Computed values

We ran PET-OMat-S (machine-learned potential) on CNNbTi in P3m1 and found that its formation enthalpy is -0.79 eV per atom. When BiCdK in P4/nmm is calculated with PET-OMAD-S (machine-learned potential), the formation enthalpy is -0.33 eV per atom. When AgNi in I4₁/amd is calculated with DFT (PBEsol), the formation enthalpy is 0.27 eV per atom. When D019 AlTi₃ is calculated with r2SCAN+SOC (remark: doubtful: it includes the strain energy of another functional's geometry), the formation enthalpy is -0.31 eV per atom. In the lab, AlTi3 (P63/mmc) shows a formation enthalpy of -23.5 kcal/mol (298 K). We ran PET-OMat-S (machine-learned potential) on Pd2In3 in P-3m1 and found that its formation enthalpy is -0.47 eV per atom. When it is measured, the formation enthalpy is -285 kJ/mol, or -0.591 eV per atom (at 300 K, by direct drop calorimetry). When GaN₄Sc₂Y in Cmmm is calculated with DFT (PBEsol), the formation enthalpy is -1.48 eV per atom. When L12 Al₃Hf in Pm-3m is calculated with DFT (PBE), the formation enthalpy is -0.37 eV per atom. Experiment gives Al3Hf (I4/mmm) a formation enthalpy of -148 kJ/mol (powder, 300 K, high-temperature direct drop calorimetry). We ran DFT (PBE) on AlAs₂Ga₂N in I-4m2 and found that its formation enthalpy is -0.17 eV per atom. When SnZnSe2 in P-4m2 is calculated with DFT (PBEsol), the formation enthalpy is -0.31 eV per atom. When In₃N₂P in P3m1 is calculated with DFT (PBEsol), the formation enthalpy is 0.08 eV per atom. When N₂SiZn in R3m is calculated with revPBE+D3(BJ), the formation enthalpy is -0.66 eV per atom. When TaInS2 in P-6m2 is calculated with DFT (PBE), the formation enthalpy is -0.88 eV per atom. We ran PET-OMat-S (machine-learned potential) on Ta₃Ti in Cmmm and found that its formation enthalpy is 0.04 eV per atom. We ran DFT (r2SCAN) on Al₃Ru₂ in I4/mmm and found that its formation enthalpy is -0.77 eV per atom. We ran DFT (r2SCAN) on CuNZn in F-43m and found that its formation enthalpy is 0.43 eV per atom. When L12-ordered Au₃Cu is calculated with PET-OMat-S (machine-learned potential), the formation enthalpy is -0.03 eV per atom. As measured, Au3Cu (phase not stated) has a formation enthalpy of -16.1 kJ/mol (298 K). We ran DFT-LDA on Ca₃CdHg₂ in P-3m1 and found that its formation enthalpy is -0.58 eV per atom. We ran DFT (PBEsol) on L12 LaPd3 in Pm-3m and found that its formation enthalpy is -0.79 eV per atom. When Mg₃PbSe₄ in P-43m is calculated with PET-OMat-S+D3(BJ) (machine-learned potential), the formation enthalpy is -0.94 eV per atom. When α-CuGaO₂ is calculated with WC (remark: doubtful: it includes the strain energy of another functional's geometry), the formation enthalpy is -1.37 eV per atom. We ran PET-OMAD-S (machine-learned potential) on rock-salt YSe in Fm-3m and found that its formation enthalpy is -1.86 eV per atom. When CoTe in P63/mmc is calculated with DFT (PBE), the formation enthalpy is 0.03 eV per atom. When it is measured, the formation enthalpy is -37.6 kJ/mol (NiAs type, 298 K). We ran PET-MAD-S 1.6 (machine-learned potential) on C₂MoTi in R-3m and found that its formation enthalpy is -0.55 eV per atom. We ran PET-OMat-S (machine-learned potential) on AlGa3N4 in P-43m and found that its formation enthalpy is -0.75 eV per atom.